First-principles data

Y2RhSi3 (space group No. 194), Ca_{Y} (next to 12 Si), 1 out of 8 by DFT-HSE06 (remark: doubtful: it includes the strain energy of another functional's geometry) -> ΔE_sub 1.36 eV
Cu2GeS2Te (space group Imm2), (100) surface, 3.9 Å film by HLE16 -> valence band maximum below the vacuum level 6.41 eV
SiGeC2 (space group Pmn21) by DFT-PBEsol -> directionally averaged hole effective mass (harmonic mean) 0.621 m₀, G_VRH 132.9 GPa, VRH-averaged elastic modulus E 322.9 GPa, mixing energy relative to SiC and GeC in the P42/mnm structure 15.63 meV atom⁻¹, polycrystalline Poisson's ratio ν (Hill average) 0.215, Vickers hardness H_V from an empirical formula 20.06 GPa
Cs2MgSnTe4 (space group No. 121), (100) slab, film thickness 4.5 Å by DFT-r2SCAN -> valence band maximum below the vacuum level 5.35 eV
ilmenite zinc tin trioxide, Cu_{Sn}, 1 out of 8 by r²SCAN+rVV10 -> ΔE_sub 5.21 eV
Ag4CuIn3 (space group No. 156), (11-20) slab, film thickness 4.6 Å by DFT-PBEsol (remark: doubtful) -> density of electronic states g(E) within roughly 0.2 eV on either side of the Fermi level 0.411 states/eV per atom
L12 TiIr3 (space group Pm-3m) by r²SCAN+D3(BJ)+SOC -> density of electronic states g(E) within roughly 0.4 eV on either side of the Fermi level 0.670 states/eV per atom
BaCuBi (space group No. 109), (110) slab, film thickness 5.0 Å by DFT-HSE06 (remark: doubtful: it includes the strain energy of another functional's geometry) -> γ_surf 0.50 J m-2
MgSc2SnO6 (space group P-3m1), (10-10) surface, 11.6 Å film by HSEsol (remark: doubtful: it includes the strain energy of another functional's geometry) -> γ_surf 0.83 J m-2
CsCdAs (space group No. 129) by r²SCAN+rVV10 -> directionally averaged hole effective mass (harmonic mean) 0.445 m₀
MgVO2 (space group C2/m), neutral Li interstitial, 32-atom cell, from the pure elements by DFT-PBEsol (remark: doubtful: the cell isn't fully relaxed) -> formation energy E_f 4.46 eV
CoTeBr (space group No. 12), ultrathin sheet, 2-layer stack by N12-SX -> electron affinity (EA) 3.84 eV
Hf2Ge (space group I4/mcm) by HSE03 -> computed band gap 0.00 eV [experiment: band gap 0 eV (metallic, no gap)]
Ag2TeI6, Bi_{Te} in a sheet, 1 out of 4 by EV93 -> work function Φ 5.58 eV
HfZr4Ag (space group No. 123) by DFT-r2SCAN -> density of electronic states g(E) within roughly 0.2 eV on either side of the Fermi level 1.058 states/eV per atom
BiSb2Te3 (space group No. 164), I_{Te} (next to 3 Sb), 1 out of 18 by r²SCAN+D3(BJ) (remark: doubtful) -> ΔE_sub 0.27 eV
In4Al3P4As3 (space group No. 1), neutral P_{Al} (next to 4 P), 28-atom cell, chemical potentials of the pure elements by rMS-RPBEl (remark: doubtful: it includes the strain energy of another functional's geometry) -> formation energy E_f 3.19 eV
ordered ZrS1.5Se0.5 (space group No. 31), ultrathin sheet, layer number N = 1 by r²SCAN+D3(BJ) -> cleavage energy 0.32 J m-2
Tl2HfSe3 (space group No. 11), ultrathin sheet, layer number N = 1 by DFT-r2SCAN -> directionally averaged hole effective mass (harmonic mean) 0.404 m₀
Mg2Cd3Se2Te3 (space group No. 8) by DFT-PBEsol -> bulk modulus B_0 42 GPa
ordered In0.6Al0.4N (space group No. 166), neutral V_{In} (site 1 of 2), calculated in a cell of 40 atoms by DFT (LDA) (remark: doubtful) -> net spin magnetisation per cell 0.399 Bohr magnetons, maximum site-projected spin moment 0.038 Bohr magnetons
MnFe3PtPd, (110)-oriented slab, thickness: approx. 8 Å, indexing: ordered cell by DFT-HSE06 -> total magnetic moment per atom 2.38 μB/atom
ordered Zr0.5Ti1.5N (space group No. 38), (010) slab, film thickness 13.9 Å by r²SCAN+SOC -> computed band gap 0.00 eV
Mn2Fe5Co (space group P3m1) by DFT-PBEsol -> computed band gap 0.00 eV
TiMo2Mn (space group F-43m), Ni substituting for Mn, 1 in 8 by mBEEF -> density of electronic states g(E) within roughly 0.4 eV on either side of the Fermi level 0.720 states/eV per atom
Ge3Se2O4 (space group No. 1) by DFT-r2SCAN (remark: doubtful) -> directionally averaged hole effective mass (harmonic mean) 1.839 m₀
HfNb7Al2C6 (space group No. 156), Hg_{Al} (next to 6 Al and 6 Nb), doped with 25% mercury by DFT-r2SCAN -> lattice parameter a 3.159 Å, unit-cell parameter c 24.54 Å, average distance from the impurity site to the 12 nearest atoms 3.101 Å, volume change per atom 0.941 %
Sc8Si (space group No. 139) by MACE-MPA-0 (machine-learned potential) -> cell volume per atom 22.4 A^3/atom
Rh2Pt7 (space group P-31m), neutral Pt vacancy (next to 10 Pt and 2 Rh), 27-atom cell by r²SCAN+D3(BJ)-ATM -> density of electronic states g(E) within roughly 0.4 eV on either side of the Fermi level 1.420 states/eV per atom
HgSiO3 (space group No. 167) by TM -> directionally averaged hole effective mass (harmonic mean) 2.369 m₀
TiSnSe4 (space group P2/c) by rVV10 (remark: doubtful: it relaxed to a cell whose proportions differ from the given one's by over 8%) -> density of electronic states g(E) within roughly 0.4 eV on either side of the Fermi level 0.374 states/eV per atom
RuPt5Pd4 (space group No. 123) by vdW-DF (remark: doubtful: it includes the strain energy of another functional's geometry) -> formation energy 0.02 eV/atom